With DFT-r2SCAN, we obtain for ordered Sn0.25Si0.75O2 (C2/m) (-1% biaxial strain in the (010) plane) a lattice constant a of 8.474 Å, a lattice constant b of 5.699 Å, a lattice constant c of 4.303 Å, a density of 5.291 g/cm³, a mean distance to the nearest neighbour of 1.797 Å and a shortest distance from Sn to its first shell of neighbours of 2.002 Å. Calculations on Ga2AlBP4 (Pm) (-3% biaxial strain in the (001) plane) with DFT-PBEsol yield a lattice constant a of 5.917 Å, a lattice constant b of 3.544 Å, a lattice constant c of 6.508 Å, a density of 3.663 g/cm³, a mean distance to the nearest neighbour of 2.139 Å and a shortest distance from Al to its first shell of neighbours of 2.288 Å. Calculations on PtNi3Ge2Si2 (Pm) (+0.5% uniaxial strain along [010]) with DFT-PBEsol yield a lattice constant a of 5.311 Å, a lattice constant b of 3.460 Å, a lattice constant c of 11.57 Å, a density of 8.948 g/cm³, a mean distance to the nearest neighbour of 2.329 Å and a shortest distance from Ge to its first shell of neighbours of 2.306 Å. Calculations on ordered NiGe0.25Si0.75 (Pm) (+1.2% biaxial strain in the (010) plane) with DFT-PBE yield a lattice constant a of 5.269 Å, a lattice constant b of 3.350 Å, a lattice constant c of 5.740 Å, a density of 6.419 g/cm³, a mean distance to the nearest neighbour of 2.308 Å and a shortest distance from Ni to its first shell of neighbours of 2.285 Å. Calculations on ordered Ge1.5Si1.5N4 (C2) (-2.4% uniaxial strain along [001]) with DFT (LDA) yield a lattice constant a of 9.247 Å, a lattice constant b of 6.654 Å, a lattice constant c of 6.387 Å, a density of 4.825 g/cm³, a mean distance to the nearest neighbour of 1.750 Å and a shortest distance from Si to its first shell of neighbours of 1.719 Å. With DFT-r2SCAN, we obtain for ScLaBiFeO6 (R3) (+0.75% uniaxial strain along [0001]) (remark: not the ground state) a lattice constant a of 5.675 Å, a lattice constant c of 13.98 Å, a density of 6.960 g/cm³, a mean distance to the nearest neighbour of 2.083 Å, a shortest distance from Sc to its first shell of neighbours of 2.078 Å and a longest distance from Sc to its first shell of neighbours of 2.118 Å. Calculations on alpha′-Ag3In (Pm-3m) with DFT-PBEsol yield a lattice constant a of 4.138 Å, a density of 10.28 g/cm³ and a mean distance to the nearest neighbour of 2.926 Å. Experimentally, it has a = 4.144 Å (diffraction). Calculations on ordered In0.5Al0.5Sb (R3m) (-3% uniaxial strain along [0001]) with DFT-PBE yield a lattice constant a of 4.572 Å, a lattice constant c of 21.59 Å, a density of 4.910 g/cm³, a mean distance to the nearest neighbour of 2.715 Å, a shortest distance from Sb to its first shell of neighbours of 2.652 Å and a longest distance from Sb to its first shell of neighbours of 2.826 Å. Calculations on Ca4PdO6 (R-3c) with DFT-PBE yield a lattice constant a of 9.385 Å, a lattice constant c of 11.29 Å, a density of 4.198 g/cm³ and a mean distance to the nearest neighbour of 2.178 Å. Calculations on In2B2P3As (Pmm2) (+1.5% biaxial strain in the (100) plane) with DFT-PBEsol yield a lattice constant a of 3.506 Å, a lattice constant b of 7.368 Å, a lattice constant c of 5.683 Å, a density of 4.740 g/cm³, a mean distance to the nearest neighbour of 2.180 Å and a shortest distance from In to its first shell of neighbours of 2.496 Å. Calculations on KMnSb (P4/nmm) with DFT-PBEsol yield a lattice constant a of 4.495 Å, a lattice constant c of 8.194 Å, a density of 4.329 g/cm³ and a mean distance to the nearest neighbour of 2.956 Å. Experimentally, it has a = 4.648 Å (295 K, neutron powder diffraction). Calculations on RuBr3 (P63/mcm) with r2SCAN+D3(BJ) yield a lattice constant a of 6.456 Å, a lattice constant c of 5.811 Å, a density of 5.397 g/cm³, a mean distance to the nearest neighbour of 2.497 Å, a shortest distance from Ru to its first shell of neighbours of 2.497 Å and a longest distance from Ru to its first shell of neighbours of 2.497 Å. In the lab, it shows a = 6.487, c = 5.859 Å (293 K, diffraction) and a density of 5.3 g/cm³ (hexagonal). Calculations on kotoite (Mg3B2O6) (+0.75% biaxial strain in the (010) plane) with DFT-PBEsol yield a lattice constant a of 4.536 Å, a lattice constant b of 5.355 Å, a lattice constant c of 8.489 Å, a density of 3.068 g/cm³, a mean distance to the nearest neighbour of 1.575 Å and a shortest distance from Mg to its first shell of neighbours of 2.055 Å. Measurements on Mg3B2O6 (Pnnm) find a = 4.497, b = 5.398, c = 8.416 Å (diffraction, on the paper's own axes). Measurements on unstrained Mg3B2O6 (kotoite, Pnnm) find a density of 3.1 g/cm³ (measured specific gravity). With DFT-r2SCAN, we obtain for ordered Ga0.25Al0.75Sb (Pmm2) a lattice constant a of 4.505 Å, a lattice constant b of 6.001 Å, a lattice constant c of 8.372 Å, a density of 4.679 g/cm³ and a mean distance to the nearest neighbour of 2.689 Å. With DFT-PBEsol, we obtain for CdSnPAs (R3m) (-2.4% uniaxial strain along [0001]) a lattice constant a of 4.276 Å, a lattice constant c of 20.11 Å, a density of 5.272 g/cm³, a mean distance to the nearest neighbour of 2.553 Å, a shortest distance from P to its first shell of neighbours of 2.576 Å and a longest distance from P to its first shell of neighbours of 2.646 Å. With DFT-PBEsol, we obtain for ordered Mg0.5Cd0.5Te (P3m1) a lattice constant a of 4.576 Å, a lattice constant c of 7.463 Å, a density of 4.810 g/cm³, a mean distance to the nearest neighbour of 2.796 Å, a shortest distance from Te to its first shell of neighbours of 2.786 Å and a longest distance from Te to its first shell of neighbours of 2.815 Å.